First-principles data

## tetragonal GeSi₂ (I4₁/amd)
rSCAN results
C44: 78.53 GPa
polycrystalline Poisson's ratio ν (Hill average): 0.205
empirical Vickers hardness estimate: 9.919 GPa
speed of sound (longitudinal, polycrystalline): 7.211 km s⁻¹
transverse sound velocity v_t of the polycrystalline aggregate: 4.393 km s⁻¹
Θ_D (elastic): 524.1 K

## tetragonal Cu₃Se₂ (P4mm)
PET-OMat-S (machine-learned potential) results
C44: 11.96 GPa
highest zone-center phonon frequency of the computed cell: 228.7 cm-1
polycrystalline Poisson's ratio ν (Hill average): 0.384
speed of sound (longitudinal, polycrystalline): 3.776 km s⁻¹
transverse sound velocity v_t of the polycrystalline aggregate: 1.639 km s⁻¹
Θ_D (elastic): 214.3 K

## AlB2P2As (I-4m2)
SevenNet-0 (machine-learned potential) results
C44: 47.66 GPa
highest zone-center phonon frequency of the computed cell: 665.4 cm-1

## tetragonal Co₂NiPtCu₄ (P4mm), 1 + 1 superlattice
PET-OMat-S (machine-learned potential) results
C44: 101.6 GPa
polycrystalline Poisson's ratio ν (Hill average): 0.317
speed of sound (longitudinal, polycrystalline): 4.920 km s⁻¹
transverse sound velocity v_t of the polycrystalline aggregate: 2.546 km s⁻¹
Θ_D (elastic): 370.3 K

## HgZnS2 (P3m1)
Stillinger-Weber (force field) results
C44: 22.93 GPa
highest zone-center phonon frequency of the computed cell: 449.5 cm-1

## Janus SnSSe
PBEsol+D3(BJ) results
C44: 15.27 GPa
polycrystalline Poisson's ratio ν (Hill average): 0.268

## hexagonal WS₂ (P6₃/mmc)
DFT-LDA results
C44: 21.07 GPa
polycrystalline Poisson's ratio ν (Hill average): 0.194

## hexagonal LiScSeS (P-6m2), 1 + 1 superlattice
PET-MAD-S 1.6 (machine-learned potential) results
C44: 25.17 GPa
highest zone-center phonon frequency of the computed cell: 333.2 cm-1
polycrystalline Poisson's ratio ν (Hill average): 0.363

## Cd3HgSe2Te2 (P3m1)
DFT-LDA results
remark: doubtful
C44: 12.19 GPa
polycrystalline Poisson's ratio ν (Hill average): 0.380
speed of sound (longitudinal, polycrystalline): 3.219 km s⁻¹
transverse sound velocity v_t of the polycrystalline aggregate: 1.417 km s⁻¹
Θ_D (elastic): 152.2 K

## 2H-WSe₂
GFN1-xTB (tight binding) results
C44: 17.50 GPa
polycrystalline Poisson's ratio ν (Hill average): 0.207
measured: WSe2 (2H, P63/mmc): C44 = 18.6 GPa (few layers, 300 K, Raman spectroscopy with linear chain analysis)

## tetragonal Rb₂NaAuO (P4/mmm)
DFT (PBEsol) results
C44: 11.26 GPa
highest zone-center phonon frequency of the computed cell: 416.5 cm-1
polycrystalline Poisson's ratio ν (Hill average): 0.255
speed of sound (longitudinal, polycrystalline): 2.824 km s⁻¹
transverse sound velocity v_t of the polycrystalline aggregate: 1.620 km s⁻¹
Θ_D (elastic): 176.5 K

## trigonal Cd₄TeSSe₂ (P3m1), 1 + 1 superlattice
MACE-MPA-0 (machine-learned potential) results
C44: 11.84 GPa
polycrystalline Poisson's ratio ν (Hill average): 0.346
speed of sound (longitudinal, polycrystalline): 3.333 km s⁻¹
transverse sound velocity v_t of the polycrystalline aggregate: 1.618 km s⁻¹
Θ_D (elastic): 172.6 K

## TiVMo2N4 (P-6m2), 1 + 1 superlattice
PET-OMat-S (machine-learned potential) results
C44: 181.8 GPa

## tetragonal BaSrTiSnO₆ (P4/mmm), 2 + 2 superlattice
SevenNet-l3i5 (machine-learned potential) results
C44: 93.44 GPa

## CdZn3Se2Te2 (P3m1)
PET-OMat-S+D3(BJ) (machine-learned potential) results
C44: 14.25 GPa
polycrystalline Poisson's ratio ν (Hill average): 0.341
speed of sound (longitudinal, polycrystalline): 3.643 km s⁻¹
transverse sound velocity v_t of the polycrystalline aggregate: 1.789 km s⁻¹
Θ_D (elastic): 199.6 K

## hexagonal BaAgBi (P6₃/mmc)
DFT (r2SCAN) results
C44: 21.83 GPa
polycrystalline Poisson's ratio ν (Hill average): 0.237
speed of sound (longitudinal, polycrystalline): 3.067 km s⁻¹
transverse sound velocity v_t of the polycrystalline aggregate: 1.801 km s⁻¹
Θ_D (elastic): 184.3 K
measured: Debye temperature = 173 K (single crystal, calorimetric, low-temperature Cp/T fit with T^3 and T^5 terms)

## LiAgGa2O4 (P3m1), 1 + 1 superlattice
SevenNet-0 (machine-learned potential) results
C44: 15.51 GPa
polycrystalline Poisson's ratio ν (Hill average): 0.382
speed of sound (longitudinal, polycrystalline): 4.825 km s⁻¹
transverse sound velocity v_t of the polycrystalline aggregate: 2.107 km s⁻¹
Θ_D (elastic): 303.5 K

## rhombohedral Ni₂SeS (R3m), 1 + 1 superlattice
PET-OMat-S (machine-learned potential) results
C44: 44.84 GPa
polycrystalline Poisson's ratio ν (Hill average): 0.306
speed of sound (longitudinal, polycrystalline): 5.250 km s⁻¹
transverse sound velocity v_t of the polycrystalline aggregate: 2.775 km s⁻¹
Θ_D (elastic): 375.3 K

## ZrSSe (P3m1)
rev-vdW-DF2 results
C44: 12.09 GPa

## tetragonal In₂PAs (P-4m2)
DFT (PBEsol) results
C44: 37.95 GPa
polycrystalline Poisson's ratio ν (Hill average): 0.295
empirical Vickers hardness estimate: 4.320 GPa
speed of sound (longitudinal, polycrystalline): 4.350 km s⁻¹
transverse sound velocity v_t of the polycrystalline aggregate: 2.344 km s⁻¹
Θ_D (elastic): 260.5 K

## trigonal CdZn₃SeSTe₂ (P3m1), 1 + 1 superlattice
Stillinger-Weber (force field) results
C44: 27.15 GPa
highest zone-center phonon frequency of the computed cell: 404.6 cm-1
polycrystalline Poisson's ratio ν (Hill average): 0.318
speed of sound (longitudinal, polycrystalline): 4.605 km s⁻¹
transverse sound velocity v_t of the polycrystalline aggregate: 2.380 km s⁻¹
Θ_D (elastic): 268.2 K

## CoNiP2 (P-3m1)
SevenNet-0 (machine-learned potential) results
C44: 45.58 GPa
highest zone-center phonon frequency of the computed cell: 388.9 cm-1
polycrystalline Poisson's ratio ν (Hill average): 0.416
speed of sound (longitudinal, polycrystalline): 6.482 km s⁻¹
transverse sound velocity v_t of the polycrystalline aggregate: 2.453 km s⁻¹
Θ_D (elastic): 362.3 K

## Sc2AlGaN4 (P4/mmm), 1 + 1 superlattice
SevenNet-0 (machine-learned potential) results
C44: 137.9 GPa

## tetragonal InGaPAs (P-4m2), 2 + 2 superlattice
GFN1-xTB (tight binding) results
C44: 31.96 GPa
polycrystalline Poisson's ratio ν (Hill average): 0.326
empirical Vickers hardness estimate: 3.956 GPa
speed of sound (longitudinal, polycrystalline): 4.541 km s⁻¹
transverse sound velocity v_t of the polycrystalline aggregate: 2.309 km s⁻¹
Θ_D (elastic): 265.1 K

## trigonal CdHgZn₂Te₄ (P3m1), 1 + 1 superlattice
MACE-MPA-0 (machine-learned potential) results
C44: 13.37 GPa

## Mg2ZnCuO4 (P-6m2), 1 + 1 superlattice
SevenNet-0 (machine-learned potential) results
C44: 70.39 GPa
polycrystalline Poisson's ratio ν (Hill average): 0.384

## Ag4TiSe4 (I-42m)
PET-MAD-S 1.6 (machine-learned potential) results
C44: 7.54 GPa
highest zone-center phonon frequency of the computed cell: 284.9 cm-1

## trigonal MnCo₂Ni (P3m1)
MEAM (force field) results
C44: 66.72 GPa
highest zone-center phonon frequency of the computed cell: 276.3 cm-1
polycrystalline Poisson's ratio ν (Hill average): 0.319
speed of sound (longitudinal, polycrystalline): 5.806 km s⁻¹
transverse sound velocity v_t of the polycrystalline aggregate: 2.995 km s⁻¹
Θ_D (elastic): 444.9 K

## AlZnFe2Co4 (P4/mmm), 1 + 1 superlattice
SevenNet-0 (machine-learned potential) results
C44: 101.5 GPa

## hexagonal Ti₄P₂IBr (P-6m2), 1 + 1 superlattice
PET-OMat-S (machine-learned potential) results
C44: 66.43 GPa
polycrystalline Poisson's ratio ν (Hill average): 0.225
speed of sound (longitudinal, polycrystalline): 5.538 km s⁻¹
transverse sound velocity v_t of the polycrystalline aggregate: 3.299 km s⁻¹
Θ_D (elastic): 414.0 K

## tetragonal Mg₂ZnCdO₄ (P-4m2), 1 + 1 superlattice
DFT (PBEsol) results
C44: 52.14 GPa
polycrystalline Poisson's ratio ν (Hill average): 0.372
speed of sound (longitudinal, polycrystalline): 5.986 km s⁻¹
transverse sound velocity v_t of the polycrystalline aggregate: 2.698 km s⁻¹
Θ_D (elastic): 386.8 K

## HgZnSTe (P3m1)
SevenNet-0 (machine-learned potential) results
C44: 11.49 GPa
highest zone-center phonon frequency of the computed cell: 239.3 cm-1